DFT results

## ordered Mg0.5Cd0.5ZnSiO4 (No. 5)
PBE0@PBE results
theoretical smallest direct gap: 5.217 eV

## Pt2Y (No. 227)
DFT (LDA) results
average DOS within approximately ±0.2 eV of the Fermi level: 0.552 states/eV per atom
Voigt–Reuss–Hill shear modulus: 91.62 GPa
VRH-averaged elastic modulus E: 238.0 GPa
c11: 288.2 GPa
c12: 151.5 GPa
c44: 111.5 GPa

## AlH3 (No. 58), +2% [100] uniaxial strain
RPBE results
atomic volume: 10.1 Å³/atom
experiment: unstrained AlH3 (Pnnm): volume = 9.52 Å³/atom (293 K, diffraction)

## BiTe (No. 166)
GFN1-xTB (tight binding) results
remark: doubtful: it relaxed to a cell whose proportions differ from the given one's by over 8%
total energy with respect to the P-3m1 structure: 158.4 meV per atom

## SnSSe, nanosheet
DFT-PBEsol results
remark: doubtful
electron affinity: 5.10 eV

## NaInCl4 (P3m1)
PBE+D3(BJ) results
remark: doubtful
hole eff. mass (directional harmonic avg.): 2.901 m_e

## zinc-blende Si0.5Ge0.5, uniaxially strained by +2% along [111], zero transverse strain
DFT-HSE06 results
theoretical energy band gap: 1.07 eV
experiment: Si0.5Ge0.5 (alloy, amorphous): optical gap = 1.43 eV (film, hydrogenated a-Si,Ge:H, about 50 at.% Ge, magnetron sputtered, Tauc plot)

## Ge2Si3C3Sn2 (No. 160), (0001) plane strained biaxially by -2%
DFT-PBEsol results
atomic volume: 16.1 Å³/atom

## YHF (No. 216), under an applied pressure of 12 GPa
MACE-MPA-0 (machine-learned potential) results
lowest zone-center optical phonon frequency (negative if imaginary): 249.3 1/cm

## In2AlSb3 (No. 156)
PET-OMat-S (machine-learned potential) results
Voigt–Reuss–Hill shear modulus: 19.06 GPa
VRH-averaged elastic modulus E: 49.16 GPa
c11: 67.63 GPa
c12: 26.53 GPa
c13: 21.46 GPa
c33: 76.87 GPa

## Si2N2O (Cmc21)
DFT-HSE06 results
theoretical energy band gap: 6.39 eV

## WVO4 (Cmmm), spins alternating (010) planes
DFT-HSE06 results
theoretical energy band gap: 0.00 eV

## Li2SrTa2S7 (No. 139)
MACE-MPA-0 (machine-learned potential) results
atomic volume: 21.8 Å³/atom

## ordered Ga0.5Al0.5As0.5Sb0.5 (No. 25)
DFT-PBE results
Voigt–Reuss–Hill shear modulus: 33.30 GPa
VRH-averaged elastic modulus E: 82.84 GPa

## Hg3S2Se (No. 5)
MACE-MPA-0+D3(BJ) (machine-learned potential) results
lowest zone-center optical phonon frequency (negative if imaginary): 30.62 1/cm

## Zr2HfGeSi2N8 (No. 8)
MACE-MPA-0 (machine-learned potential) results
lowest zone-center optical phonon frequency (negative if imaginary): 62.24 1/cm